monoclinic Ca2Pd2Ge [C2/c, No. 15]; DFT-PBEsol; average DOS within approximately ±0.2 eV of the Fermi level: 0.523 states/eV per atom
hexagonal Ti4CrAlN2(11-20) slab [P-6m2, No. 187], slab thickness = 7.3 Å; DFT-r2SCAN (remark: doubtful); surface energy σ: 2.34 J m⁻²
tetragonal Al5NP4 [I-4, No. 82], neutral P vacancy, periodic cell with 30 atoms; GAM; calculated max. energy gap near E_F: 0.950 eV; calculated HOMO-LUMO gap: 0.230 eV
orthorhombic Ca5Pd2Ge [Fmmm, No. 69], Cu at the Pd position, sublattice concentration 1/8; DFT-r2SCAN; substitution energy E_sub: 1.37 eV
rhombohedral B2PSb(11-20) slab [R3m, No. 160], slab thickness = 8.6 Å; TM; VBM depth below vacuum: 5.00 eV
cubic YbPt3 [Pm-3m, No. 221]; DFT-HSE06; volume per atom: 17.0 Å³/atom; vs measured: volume = 16.48 Å³/atom (diffraction)
tetragonal Sr3BiS4(100) slab [I4/mmm, No. 139], slab thickness = 12.0 Å; DFT-HSE06; average DOS within approximately ±0.2 eV of the Fermi level: 0.220 states/eV per atom
cubic LiVOsPb [F-43m, No. 216]; PBEsol+DMFT; calculated E_g: 0.00 eV
cubic SrCaSi [F-43m, No. 216], neutral antisite Ca on the Sr sublattice, periodic cell with 24 atoms; SOGGA; calculated max. energy gap near E_F: 0.294 eV; calculated HOMO-LUMO gap: 0.294 eV
CsCl-type ruthenium monosilicide [Pm-3m, No. 221], Cu at the Ru position, sublattice concentration 1/16; BEEF-vdW (remark: doubtful: it includes the strain energy of another functional's geometry); substitution energy E_sub: 2.55 eV
Hf2In5, (100)-oriented slab, approximately 10 Å thick, with Tl on the outermost In sites; HSE12; average DOS within approximately ±0.2 eV of the Fermi level: 0.517 states/eV per atom
monoclinic HfZrSe3Te [C2/m, No. 12], neutral Se vacancy (next to 2 Hf and 1 Zr), 36 atoms per supercell, pure elements as reference; HSE06+D3(BJ) (remark: doubtful: it includes the strain energy of another functional's geometry); formation enthalpy: 3.89 eV
cubic VRuRhZn(110) slab [F-43m, No. 216], slab thickness = 4.2 Å; DFT-PBEsol; vacuum work function: 4.92 eV
cubic tellurium(001) slab [Pm-3m, No. 221], slab thickness = 13.0 Å; DFT-r2SCAN; mean NN distance: 3.102 Å; geometric slab thickness excluding atomic radii: 9.467 Å; shortest interatomic distance d_min: 3.016 Å
hexagonal Ti6BP2(10-10) slab [P-62m, No. 189], slab thickness = 16.9 Å; DFT-HSE06 (remark: doubtful: it includes the strain energy of another functional's geometry); surface energy σ: 2.52 J m⁻²
monoclinic In8P5As3 [Cm, No. 8]; DFT-r2SCAN; formation energy: -0.38 eV per atom
orthorhombic VNi5(100) slab [Cmmm, No. 65], slab thickness = 5.2 Å; DFT-HSE06; vacuum work function: 4.58 eV
MoNiCu [P-6m2]; DFT-r2SCAN; average DOS within approximately ±0.4 eV of the Fermi level: 0.447 states/eV per atom
monoclinic Ir4Ni [C2/m, No. 12], Cu at the Ir position, sublattice concentration 1/24; DFT-r2SCAN; substitution energy E_sub: 0.33 eV
In2VFCl4 [P4/mmm]; DFT-PBEsol; calculated E_g: 0.00 eV
rhombohedral Y2BiTe [R-3m, No. 166], I at the Te position, sublattice concentration 1/7; SevenNet-0 (machine-learned potential); substitution energy E_sub: 0.77 eV
tetragonal Nb2Fe(100) slab [I4/mcm, No. 140], slab thickness = 6.0 Å; DFT-PBEsol; average DOS within approximately ±0.2 eV of the Fermi level: 1.044 states/eV per atom; spin polarization near E_F: 2.80 %; largest single-site spin moment (m_max): 0.422 μ_B
monoclinic OsSbTe(010) slab [P2_1/c, No. 14], slab thickness = 9.8 Å; DFT-HSE06; vacuum work function: 4.55 eV
tetragonal BaSr2Hf3O9 [P4/mmm, No. 123], Ta at the Hf position (site 1 of 2), sublattice concentration 1/6; DFT-HSE06; calculated max. energy gap near E_F: 4.352 eV; calculated HOMO-LUMO gap: 0.000 eV